Calculated properties

Formula & Space group & Case & lab value & Method & Remark & Result \\
\hline
L12 Pt$_3$Ag & Pm-3m, #221 & [110] axis strained by +2%, remaining dimensions unchanged & - & EAM (force field) & without LO-TO splitting & top zone-centre optical mode 184 cm^-1 \\
InHgF$_3$ & Pm-3m, #221 & - & - & PET-MAD-S 1.6 (machine-learned potential) & without LO-TO splitting & top zone-centre optical mode 394 cm^-1 \\
InAlSe$_2$Te & Cm, #8 & biaxially strained by -0.8% in the (001) plane & - & rVV10 & without LO-TO splitting & top zone-centre optical mode 300 cm^-1 \\
MgIn$_2$Ru$_3$Ir$_3$Sn$_3$ & Imm2, #44 & - & - & GGA-PBEsol & - & longitudinal acoustic velocity (polycrystalline average) 4.889 km s⁻¹; transverse wave speed c$_T$ in a polycrystalline solid 2.568 km s⁻¹; Debye characteristic temperature from elastic data 338.8 K \\
NiPtPb$_2$ & P-3m1, #164 & - & - & r²SCAN-L & - & N(E) within ~0.2 eV of E$_F$ 0.507 states/eV per atom; mean Fermi speed 7.642 10⁵ m/s \\
La$_2$SbO$_2$ & I4/mmm, #139 & - & - & MS1 & - & volume 23.0 Å³/atom \\
PdPtNi$_2$GeSi & P4mm, #99 & [110] axis strained by -2.4%, remaining dimensions unchanged & - & HSE & - & N(E) within ~0.2 eV of E$_F$ 0.113 states/eV per atom; strain energy per atom 8.235 meV/atom; σ (uniaxial, tension positive) -8.880 GPa \\
Mn$_2$FeAl$_3$ & P4/mmm, #123 & - & - & r²SCAN & doubtful: it relaxed to a cell whose proportions differ from the given one's by over 8% & bulk elastic modulus 69 GPa \\
MgSnTe$_2$ & R-3m, #166 & - & - & mBEEF & - & N(E) within ~0.2 eV of E$_F$ 0.034 states/eV per atom \\
CsScS$_2$ & R-3m, #166 & - & - & WC & - & CBM effective mass 0.53 m₀ \\
K$_5$AuO$_2$S & P4/mmm, #123 & - & - & r²SCAN & - & volume 27.5 Å³/atom \\
ZnGa$_4$As$_4$S & R3m, #160 & - & - & PET-OMAD-S (machine-learned potential) & - & G$_{VRH}$ 36.54 GPa; polycrystalline Young's modulus (Hill) 92.29 GPa; C$_{11}$ 121.9 GPa; C$_{12}$ 41.02 GPa; C$_{13}$ 32.01 GPa; C$_{33}$ 130.3 GPa \\
K$_2$BaMnBr$_6$ & P-3m1, #164 & - & - & MACE-MPA-0 (machine-learned potential) & - & volume 41.9 Å³/atom \\
CuIn & P6/mmm & - & - & GGA-PBEsol & without LO-TO splitting & top zone-centre optical mode 219 cm^-1 \\
NiCu2Al & P4/mmm & - & - & HISS & - & N(E) within ~0.2 eV of E$_F$ 0.292 states/eV per atom; mean Fermi speed 9.006 10⁵ m/s \\
Ba$_2$Co$_3$IrAs$_4$ & C222, #21 & - & - & PBEsol+SOC & - & N(E) within ~0.4 eV of E$_F$ 0.734 states/eV per atom; maximum spin magnetic moment on a single atom 0.577 Bohr magnetons; maximum on-site orbital magnetic moment (absolute value) 0.020 Bohr magnetons \\
1T-HfS2 & P-3m1 & - & - & r²SCAN+D3(BJ)-ATM & - & calculated E$_g$^dir 2.222 eV \\
Ti$_4$CN$_3$ & Pmmm, #47 & - & - & r²SCAN & - & N(E) within ~0.2 eV of E$_F$ 0.388 states/eV per atom \\
PtPd & Pmmn, #59 & - & - & GGA-PBEsol & - & λ 0.363; electron mean free path (EMFP) at 300 K 6.346 nm \\
ZrTiSi & P4/nmm, #129 & - & - & mBEEF & doubtful: it includes the strain energy of another functional's geometry & ΔH$_f$ -0.76 eV atom⁻¹ \\
BNbO$_4$ & F-43m, #216 & - & BNbO4 (I41/amd): volume = 8.81 Å³/atom (diffraction) & BEEF-vdW & - & volume 18.6 Å³/atom \\
Pt$_2$AuAl & P4/mmm, #123 & at the lattice parameters of Pt$_2$CuAl & - & r²SCAN & - & mean nearest-neighbour distance 2.643 Å; ⟨d⟩ from the Au site to its 12 NNs 2.698 Å \\
Mg$_3$CdIn$_2$Bi$_2$ & Fmmm, #69 & - & - & optB88-vdW & - & calculated E$_{gap}$ 0.00 eV \\
BiInS3 & P21/m & - & - & r²SCAN & - & average electronic part of the relative permittivity 8.650; static refractive index n(0) averaged over directions 2.941 \\